First-principles data

Experimentally, YCu2In (Fm-3m) has a volume of 17.98 Å³/atom (diffraction). Calculations on Heusler YCu2In with DFT (r2SCAN) yield a V/N of 17.9 Å³ per atom.
With SevenNet-0 (machine-learned potential), we obtain for ordered Mg0.25Zn0.5Cd0.25O in Pmmm a V/N of 11.0 Å³ per atom.
With DFT (r2SCAN), we obtain for AgAuN2O6 in P2 a V/N of 13.4 Å³ per atom.
Calculations on La3B4 in Immm with PET-OMAD-S (machine-learned potential) yield a V/N of 19.3 Å³ per atom.
Calculations on Cu2CoBr4 in I-42m with DFT (r2SCAN) yield a V/N of 25.1 Å³ per atom.
With PET-OMAD-S (machine-learned potential), we obtain for Zr2N2Se in P63/mmc a V/N of 14.9 Å³ per atom.
With DFT-PBEsol, we obtain for Ti2RuB2 in P4/mbm a V/N of 10.7 Å³ per atom.
Calculations on CsVSe3 in C2221 with DFT (r2SCAN) yield a V/N of 29.3 Å³ per atom.